PET-OMAD-S (machine-learned potential) run on SiGe (#51), (100) biaxial strain, ε = -1% (remark: without LO-TO splitting) finished: highest optical phonon frequency at Γ = 483 1/cm; vs measured: Si0.5Ge0.5 (diamond-type random alloy, Fd-3m): highest zone-centre phonon = 490 cm⁻¹ (film, 300 K, Raman scattering)
PBE+D3 run on potassium magnesium hydride (#221) finished: theoretical E_g = 2.41 eV